crystal  symmetry  case  functional  remark  result  measured
Mg3GeO4  Cm  -  rev-vdW-DF2  -  energy of formation -2.40 eV per atom  -
CuCoOSe  R3m  -  PBE  -  computed band gap 0.43 eV  -
Pb$_2$SSe  R-3m  2 GPa  GW (G₀W₀@PBE)  -  computed smallest direct gap 0.686 eV  PbS0.5Se0.5 (alloy, Fm-3m) at ambient pressure: band gap 0.33 eV (300 K)
Ag$_2$Bi$_3$  P-3m1  -  PBEsol  -  density of states within about 0.2 eV of the Fermi level 0.441 states/eV per atom  -
PbMnCl$_2$I$_2$  -  2D sheet, in-plane ε$_{xx}$ = ε$_{yy}$ = +1.2%  PBEsol  doubtful  mean electron mass 2.18 electron masses  -
CsYO$_2$  P6$_3$/mmc  -  HSE06  -  computed smallest direct gap 4.529 eV  -
Ag$_2$AuIn  Fm-3m  lattice fixed to that of Pd$_2$AuIn  PBE  -  density of states within about 0.2 eV of the Fermi level 0.258 states/eV per atom; mean Fermi velocity 13.63 10⁵ m/s  -
trigonal Al₂GaInN₄  P3m1  -  r2SCAN  -  hole mass (harmonic mean over directions) 0.694 m_e  -
Ba2LaNbO6  C2/m  -  PET-OMAD-S (machine-learned potential)  -  volume 16.1 Å³ per atom  volume 16.10 Å³/atom (diffraction)
LaBiAl2O6  P42/mcm  at 16 GPa  r2SCAN  -  hole mass (harmonic mean over directions) 0.746 m_e  -
Al$_4$PAs$_2$Sb  Pm  +2.4% strain applied along the [001] axis  PBEsol  doubtful  hole mass (harmonic mean over directions) 0.378 m_e  -
V$_2$MoO$_6$  P4$_2$/mnm  -  PBEsol  -  density of states within about 0.4 eV of the Fermi level 0.594 states/eV per atom; spin polarisation near the Fermi level 5.67 %; largest spin moment on one atom 0.098 μB  -